{"formula": "La2TaNbO8", "sg": "P2", "case": "-0.5% uniaxial strain along [001]", "xc": "PBEsol", "harmonic average of the effective mass of holes over crystal directions [mₑ]": 1.845, "strain energy [meV per atom]": 0.219, "uniaxial stress σ (positive in tension) [GPa]": -0.905}
{"formula": "NbMoN2", "sg": "P-3m1", "xc": "PBE", "DOS within ~0.2 eV of EF [states/eV per atom]": 0.405}
{"formula": "RhAl3", "sg": "R-3m, No. 166", "xc": "PET-OMat-S (machine-learned potential)", "lowest q = 0 optical phonon frequency ν_opt (minus sign if imaginary) [cm⁻¹]": 114.1}
{"formula": "W3ReSe8", "sg": "P-6m2, No. 187", "case": "at 4.5 GPa", "xc": "PBE+D3(BJ)", "change in cell volume [%]": -6.648}
{"formula": "Sb (antimony)", "sg": "P6_3/mmc, No. 194", "xc": "r2SCAN", "atomic volume [Å^3/atom]": 27.1, "experiment": "volume = 25.11 Å³/atom (diffraction)"}
{"formula": "HfMo2N3", "sg": "P-6m2", "case": "+3% biaxial strain in the (10-10) plane, other dimensions held", "xc": "PBE", "average nearest-neighbour interatomic distance [angstrom]": 2.249, "shortest center-to-vertex distance in the Mo coordination polyhedron [angstrom]": 2.229, "longest Mo–neighbour distance in the first coordination sphere [angstrom]": 2.260}
{"formula": "hcp cobalt", "case": "(0001) plane strained biaxially by +1.6%", "xc": "PBE", "net spin moment [μ_B/atom]": 1.61, "experiment": "unstrained Co (hexagonal, P63/mmc): saturation moment per atom = 1.715 μB (near 0 K)"}
{"formula": "HfN (hafnium mononitride)", "sg": "P6_3/mmc, No. 194", "case": "(0001) plane strained biaxially by -1%", "xc": "PET-MAD-S 1.6 (machine-learned potential)", "lowest q = 0 optical phonon frequency ν_opt (minus sign if imaginary) [cm⁻¹]": 135.9}
{"formula": "LaNi2SnGe", "sg": "I4mm", "xc": "PBE", "atomic volume [Å^3/atom]": 19.4}
{"formula": "Co3Ni5B4", "sg": "Amm2", "case": "at 6 GPa", "xc": "PBE", "cell parameter a [angstrom]": 4.198, "lattice constant b [angstrom]": 6.983, "c [angstrom]": 6.990, "density [g/cc]": 8.322, "average nearest-neighbour interatomic distance [angstrom]": 2.062, "shortest center-to-vertex distance in the Ni coordination polyhedron [angstrom]": 2.100}
{"formula": "MgLu2Al", "sg": "Fm-3m, No. 225", "xc": "PW91", "remark": "without LO-TO splitting", "top zone-centre optical mode [cm⁻¹]": 241}
{"formula": "brannerite-type thorium titanate", "xc": "r2SCAN", "calculated direct gap Eg,dir [eV]": 3.697}
{"formula": "InAlPAs", "sg": "P3m1, No. 156", "xc": "PBEsol", "heat of formation [eV/atom]": -0.32}
{"formula": "YAuS3", "sg": "C2/c, No. 15", "xc": "PBE", "heat of formation [eV/atom]": -0.96}
{"formula": "NaLaZr2O6", "sg": "P4/mmm", "xc": "PBEsol", "elastic stiffness constant C33 [GPa]": 340.0, "elastic stiffness constant C44 [GPa]": 55.69, "Poisson's ratio (Hill)": 0.300, "isotropic aggregate VP [km s⁻¹]": 7.132, "polycrystalline transverse sound velocity [km s⁻¹]": 3.813, "ΘD (elastic) [K]": 529.4}
{"formula": "ScIn3O6", "sg": "R3, No. 146", "case": "(0001) plane strained biaxially by +3%", "xc": "WC", "atomic volume [Å^3/atom]": 13.0}
{"formula": "SnSi5", "sg": "I-4m2, No. 119", "xc": "PET-OMat-S (machine-learned potential)", "lowest q = 0 optical phonon frequency ν_opt (minus sign if imaginary) [cm⁻¹]": 87.33}
{"formula": "In2GeGa2Te5", "sg": "R3m, No. 160", "case": "(0001) plane strained biaxially by -1%", "xc": "PET-OMat-S (machine-learned potential)", "strain energy [meV per atom]": 1.370, "average in-plane stress (tensile positive) [GPa]": -0.755}
{"formula": "MgHgSe2", "sg": "P3m1, No. 156", "case": "-2.25% uniaxial strain parallel to [1-100]", "xc": "SevenNet-l3i5 (machine-learned potential)", "lowest q = 0 optical phonon frequency ν_opt (minus sign if imaginary) [cm⁻¹]": 38.04}
{"formula": "RhPt2", "sg": "Immm, No. 71", "xc": "r2SCAN", "remark": "doubtful: it includes the strain energy of another functional's geometry", "heat of formation [eV/atom]": -0.01}
{"formula": "WCu", "sg": "R-3m, No. 166", "xc": "PBE", "heat of formation [eV/atom]": 0.43}
{"formula": "HfZrN", "sg": "Cmmm, No. 65", "xc": "PBEsol", "cell parameter a [angstrom]": 7.467, "lattice constant b [angstrom]": 7.612, "c [angstrom]": 3.247, "density [g/cc]": 10.21, "average nearest-neighbour interatomic distance [angstrom]": 2.225, "shortest center-to-vertex distance in the N coordination polyhedron [angstrom]": 2.210}
{"formula": "NbS2Cl2", "sg": "C2/m, No. 12", "case": "uniaxial [100] strain of -2.4%, laterally clamped", "xc": "LDA", "remark": "doubtful", "harmonic average of the effective mass of holes over crystal directions [mₑ]": 1.861}
{"formula": "Si6C5Ge", "sg": "P3m1, No. 156", "xc": "rev-vdW-DF2", "heat of formation [eV/atom]": -0.07}